First-principles data

Calculations on Zr6AlSiC4 (space group P-6m2) with DFT-PBE yield a ρ of 5.768 g cm⁻³, an average distance from each atom to its closest neighbor of 2.402 Å, a lattice parameter a of 3.338 Å, a c of 19.40 Å and a mean first-shell distance ⟨R⟩ for the Zr site of 2.327 Å.
Calculations on Na4Au3 (space group Cmmm) (-0.5% biaxial strain in the (001) plane) with revPBE yield a N(E) within ~0.2 eV of E_F of 0.249 states/eV per atom.
Experimentally, unstrained WO3 (P21/c) has a volume of 13.22 Å³/atom (diffraction). With PET-OMAD-S (machine-learned potential), we obtain for WO3 (space group P-421m) (+2.4% biaxial strain in the (001) plane) an atomic volume of 14.1 Å³/atom.
Calculations on PtAgCu2 (space group P2/m) with EAM (force field) yield a polycrystalline shear modulus in the Voigt-Reuss-Hill approximation of 42.49 GPa, a polycrystalline Young's modulus (Hill) of 114.7 GPa, a ν_VRH of 0.350, a polycrystalline longitudinal elastic wave velocity v_l of 3.751 km s⁻¹, an isotropic aggregate V_S of 1.802 km s⁻¹ and a Θ_D (elastic) of 252.4 K.
Calculations on ordered Ge0.5Si0.5O2 (space group C2221) with DFT-PBEsol yield a calculated band gap E_g of 4.39 eV.
Calculations on TaVMoO8 (space group Cm) (at 5 GPa) with DFT-r2SCAN yield an average electron effective mass of 1.16 m_e.
With DFT-PBEsol, we obtain for Pt3NiAl4 (space group R3) (-1.2% biaxial strain in the (0001) plane) (remark: doubtful) a N(E) within ~0.2 eV of E_F of 0.186 states/eV per atom.
With DFT-PBE, we obtain for SmFe6Ge6 (space group Cmcm) an atomic volume of 14.4 Å³/atom.
Calculations on PbZrO3 (space group Amm2) (-2.4% biaxial strain in the (001) plane) with HSEsol yield a calculated smallest valence-to-conduction band gap at the same k-point of 3.916 eV.
Calculations on ordered Sc0.5In0.25Al0.25N (space group Cmmm) (-1% uniaxial strain along [100]) with MACE-MPA-0 (machine-learned potential) yield a ΔE vs. the undeformed cell of 1.272 meV/atom and a σ_uniaxial (tensile > 0) of -3.678 GPa.
With MACE-MPA-0 (machine-learned potential), we obtain for MnFe2PtGe2 (space group P3m1) (remark: without LO-TO splitting) an ω_max(Γ) of 231 cm-1.
Calculations on IrPt7Ge2Si6 (space group Pm) (on the lattice of IrNi7Ge2Si6) with DFT-r2SCAN yield a N(E) within ~0.4 eV of E_F of 0.185 states/eV per atom.